CdAlSbS in R3m by HSEsol => theoretical minimum direct band gap 0.893 eV
BaCaPBr in R-3m by DFT-PBEsol => bulk modulus 27 GPa
RbUO3Cl in P21/m, ε_[100] = +3%, uniaxial by DFT-PBEsol (remark: without LO-TO splitting) => highest phonon wavenumber at q = 0 (without LO–TO splitting) 815 cm⁻¹
BeSiSb2 in Amm2 by revTPSS => cell volume per atom 24 Å³/atom
TiTa2NiSi4 in Pmm2, at 1.5 GPa by BEEF-vdW => theoretical Eg 0.0 eV
Ti4NbW3Cu4 in Pmm2 by DFT-HSE06 => theoretical Eg 0.0 eV
B3AlN3As in Pmm2 by DFT-HSE06 => theoretical Eg 0.0 eV
SiO2 in P6322 by DFT-HSE06 => theoretical Eg 7.3 eV; vs measured: SiO2 (phase not stated): band gap 9.0 eV (indirect)
Li4Sn2S5O in Cm by DFT-HSE06 => theoretical Eg 1.8 eV
BaRuSbO6 in P312 by SevenNet-0 (machine-learned potential) => isotropic shear modulus μ (Hill approximation) 30.06 GPa, E_VRH 80.48 GPa, single-crystal elastic constant C11 152.1 GPa, single-crystal elastic constant C12 86.03 GPa, single-crystal elastic constant C13 52.02 GPa, single-crystal elastic constant C33 97.96 GPa
Ca2Nb2O7 in C2/m, ε_biax = +1% in the (001) plane by DFT-PBEsol => cell volume per atom 16 Å³/atom; vs measured: unstrained Ca2Nb2O7 (Pna21): volume 12.72 Å³/atom (diffraction)
UBi2O6 in P-3m1, (0001)-plane biaxial strain: +1.5%, cell clamped out of plane by DFT-HSE06 => theoretical minimum direct band gap 3.234 eV